As measured, Ag (Fm-3m) has a volume of 17.05 Å³/atom (293 K, diffraction).
Q: What does MACE-MPA-0 (machine-learned potential) give for Ag (Fm-3m)?
A: The mean atomic volume is 18.0 A^3/atom.

Q: What does MACE-MPA-0 (machine-learned potential) give for luzonite Ga3AlAs4?
A: The mean atomic volume is 23.6 A^3/atom.

Q: What does SevenNet-0 (machine-learned potential) give for Al4CdZnO8 (Amm2, no. 38)?
A: The mean atomic volume is 9.4 A^3/atom.

Q: What does LDA give for MoSeTe (R3m, no. 160)?
A: The mean atomic volume is 22.1 A^3/atom.

Q: What does PBE give for NbHf2TiSi4 (Pmmm, no. 47)?
A: The mean atomic volume is 16.5 A^3/atom.

Task: estimate the PBEsol result for Sn2Pb3S2Te3 (C2, no. 5).
Answer: mean atomic volume 29.5 A^3/atom

Q: What does PBE give for PdPt3Sb8 (R-3, no. 148)?
A: The mean atomic volume is 23.4 A^3/atom.

Experimentally, ZrNi (Cmcm) has a volume of 16.65 Å³/atom (diffraction).
Task: estimate the PET-OMAD-S (machine-learned potential) result for B33 ZrNi (Cmcm).
Answer: mean atomic volume 16.1 A^3/atom

Task: estimate the RPBE result for CdPbSeTe (Cm, no. 8).
Answer: mean atomic volume 30.7 A^3/atom

In experiments on CdGa2S4 (I-4), the volume is 22.37 Å³/atom (diffraction).
Q: What does SevenNet-0 (machine-learned potential) give for cadmium gallium sulfide (C2, no. 5)?
A: The mean atomic volume is 23.6 A^3/atom.

Task: estimate the SevenNet-0 (machine-learned potential) result for AlGaCu2O4 (Pnnm, no. 58).
Answer: mean atomic volume 10.8 A^3/atom

Q: What does PBEsol give for LaBC (I4mm, no. 107)?
A: The mean atomic volume is 18.0 A^3/atom.

Task: estimate the PBEsol result for VTa2C3 (Immm, no. 71).
Answer: mean atomic volume 10.3 A^3/atom

Q: What does PET-OMat-S (machine-learned potential) give for OsFeNi2B4 (Pm)?
A: The mean atomic volume is 8.6 A^3/atom.

Experiment gives Li2CaGeO4 (I-42m) a volume of 10.89 Å³/atom (diffraction).
Task: estimate the rigid-ion Morse (force field) result for lithium calcium germanate (I-42m, no. 121).
Answer: mean atomic volume 11.0 A^3/atom

Measurements on SiC (F-43m) find a volume of 10.35 Å³/atom (diffraction).
Task: estimate the WC result for 3C-carborundum (F-43m, no. 216).
Answer: mean atomic volume 10.5 A^3/atom